Calculated properties

Within DFT (r2SCAN), a (111)-oriented VIr$_{3}$ surface (Pm$\bar{3}$m, no. 221) (8.8 Å thick) is found to have a density of states within about 0.2 eV of the Fermi energy of 0.914 states/eV per atom. β-quartz GeO2 (P6222) was studied in HSEsol, where its calculated E$_{g}$ equals 5.13 eV. When GeO2 (rutile, P42/mnm) is measured, the band gap is 4.68 eV (10 K, optical absorption). Within PBE+D3(BJ), a neutral Mg monovacancy (site 3 of 4) in Mg$_{4}$CdSe$_{5}$ (Cm, no. 8) (relative to the pure elements, supercell of 30 atoms) (remark: doubtful: it includes the strain energy of another functional's geometry) is found to have an E$_{f}$ of 5.28 eV. PbCdTe$_{2}$ (R$\bar{3}$m, no. 166) was studied in DFT (PBE), where its min. optical phonon freq. at Γ (imag. as negative) equals 35.31 1/cm.